First-principles data

Task: estimate the LDA+SOC result for tetragonal NbW₂Co₄ (I4mm).
Answer: near-Fermi-level density of states (DOS, window half-width ≈ 0.2 eV) 1.517 states/eV per atom, maximum spin magnetic moment on a single atom 1.381 μB and max. abs. orbital moment on a single atom 0.101 μB

Task: estimate the MACE-MPA-0 (machine-learned potential) result for trigonal BaScRhO₆ (P312).
Answer: average volume per atom 16.3 Å³/atom

Task: estimate the GGA-PBEsol result for rhombohedral TaCr₃S₈ (R-3m) (spins parallel).
Answer: theoretical energy band gap 0.00 eV

Task: estimate the HSE result for orthorhombic PtRh₃Al (Imm2).
Answer: average volume per atom 13.9 Å³/atom

Task: estimate the DD-r2SCANH result for monoclinic SiH₂F₂ (C2/c).
Answer: theoretical energy band gap 10.85 eV

Task: estimate the EAM (force field) result for rhombohedral Co₃PtCu (R3m).
Answer: arithmetic mean of the Voigt and Reuss shear moduli 52.97 GPa, aggregate Young's modulus Y (VRH) 143.1 GPa, elastic constant C11 250.3 GPa, elastic constant C12 126.5 GPa, elastic constant C13 104.5 GPa and elastic constant C33 269.0 GPa

Task: estimate the PBEsol+DMFT result for orthorhombic CrAg₂ (Cmcm) (remark: not the ground state).
Answer: theoretical energy band gap 0.00 eV

Q: What does rVV10 give for orthorhombic C₅H₃I₂N (Fmm2) (+0.75% uniaxial strain along [100])?
A: The average volume per atom is 15.9 Å³/atom.
Measurements on unstrained C5H3I2N (Fmm2) find a volume of 16.30 Å³/atom (148 K, diffraction).

Q: What does PET-OMat-S (machine-learned potential) give for tetragonal Zr₂IrNi₃Si₄ (P-4m2) (+1% biaxial strain in the (001) plane, other dimensions held)?
A: The elastic strain energy is 3.170 meV atom⁻¹ and the average in-plane stress (tensile positive) is 3.491 GPa.

Q: What does LDA give for rhombohedral Bi₂SbGaS₆ (R3m)?
A: The average volume per atom is 22.3 Å³/atom.

Task: estimate the MACE-MPA-0 (machine-learned potential) result for tetragonal Al₇AsSb₆ (I-4m2).
Answer: lowest Γ-point phonon frequency excluding acoustic modes (imaginary reported as negative) 40.70 cm^-1

Task: estimate the HSE result for orthorhombic Y₂GaInN₄ (Cmmm) (remark: doubtful: the cell's symmetry or starting geometry may have kept it from a lower structure).
Answer: theoretical energy band gap 1.21 eV

Task: estimate the SevenNet-l3i5 (machine-learned potential) result for LiMg2AlSe4 (I-4).
Answer: lowest Γ-point phonon frequency excluding acoustic modes (imaginary reported as negative) 74.98 cm^-1

Q: What does GGA-PBEsol give for tetragonal KRbCu₂C₄ (P4/mmm)?
A: The average volume per atom is 23.3 Å³/atom.

Task: estimate the r²SCAN result for tetragonal YbPd₂Pt (P4/mmm) (+1.6% biaxial strain in the (001) plane) (remark: doubtful).
Answer: c-axis lattice parameter 3.940 angstrom, mean nearest-neighbour (NN) spacing 2.868 angstrom and shortest bond length from Yb to its first coordination sphere 2.868 angstrom

Q: What does r²SCAN give for tetragonal Sc₄FeAl₃ (P4/mmm) (+0.8% biaxial strain in the (001) plane)?
A: The average volume per atom is 18.3 Å³/atom.

Task: estimate the HSE result for monoclinic Sr₂InBiO₂Te₃ (Cm).
Answer: enthalpy of formation -1.46 eV/atom

Task: estimate the HSE result for monoclinic BeP₂ (P2₁/c).
Answer: average volume per atom 16.1 Å³/atom

Q: What does GGA-PBEsol give for cubic SrTiO₃ (Pm-3m) (-1.2% biaxial strain in the (111) plane)?
A: The theoretical Eg^dir is 2.144 eV.
Experimentally, unstrained SrTiO3 (cubic perovskite, Pm-3m) has a smallest direct gap of 3.75 eV (Γ-Γ).

Q: What does PET-OMAD-S (machine-learned potential) give for hexagonal InSH (P-6m2) (on the lattice of ScSH)?
A: The bulk modulus K is 190 GPa.

Task: estimate the HISS result for monoclinic Mn₃FeB₃C (Pm) (+0.8% biaxial strain in the (001) plane).
Answer: near-Fermi-level density of states (DOS, window half-width ≈ 0.2 eV) 0.183 states/eV per atom, spin polarization around the Fermi energy -7.86 % and maximum spin magnetic moment on a single atom 3.148 μB

Task: estimate the HSE12s result for Ag4Fe2Sn2Se7S (Pm) (at 4 GPa).
Answer: theoretical energy band gap 1.35 eV

Q: What does GGA-PBEsol give for monoclinic Hf₂TiO (Cc) (on the lattice of Hf2ZrO)?
A: The near-Fermi-level density of states (DOS, window half-width ≈ 0.2 eV) is 0.441 states/eV per atom, the arithmetic mean of the Voigt and Reuss shear moduli is 57.59 GPa, the aggregate Young's modulus Y (VRH) is 147.3 GPa, the ν_VRH is 0.279, the longitudinal wave speed cL in a polycrystal is 4.274 km s⁻¹ and the isotropic aggregate VS is 2.367 km s⁻¹.

Task: estimate the LDA result for tetragonal UPt₂Si₂ (I4/mmm).
Answer: magnetic moment per atom 0.00 μ_B/atom

Task: estimate the LDA result for trigonal TaPt₂S₂Se₄ (P3m1).
Answer: near-Fermi-level density of states (DOS, window half-width ≈ 0.2 eV) 0.280 states/eV per atom

Task: estimate the GGA-PBEsol result for tetragonal Nb₂CoIrNi₈ (P-4m2) (-1.6% uniaxial strain along [100]).
Answer: average volume per atom 11.6 Å³/atom

Task: estimate the r²SCAN result for tetragonal HfZrTi₂Pd₄Cu₄Ga₄ (I-42m).
Answer: near-Fermi-level density of states (DOS, window half-width ≈ 0.4 eV) 0.405 states/eV per atom

Q: What does GGA-PBEsol give for hexagonal Ti₃Co₁₃ (P-6m2) (at 16 GPa)?
A: The average volume per atom is 10.3 Å³/atom.

Q: What does GGA-PBEsol give for rhombohedral In₄BaAs₂ (R-3m) (on the lattice of Li4BaAs2)?
A: The near-Fermi-level density of states (DOS, window half-width ≈ 0.2 eV) is 0.661 states/eV per atom.

Q: What does WC give for tetragonal SrCdTi₂N₄ (P4mm) (remark: doubtful: the gap is so narrow that the bands may be inverted)?
A: The hole conductivity effective mass (directional harmonic mean) is 0.391 m₀.

Task: estimate the GGA-PBEsol result for trigonal Hf₃TiPd₁₂ (P-3m1).
Answer: enthalpy of formation -0.84 eV/atom

Task: estimate the optB88-vdW result for cubic LuPo (Fm-3m).
Answer: near-Fermi-level density of states (DOS, window half-width ≈ 0.2 eV) 0.753 states/eV per atom and ⟨vF⟩ 6.353 10⁵ m/s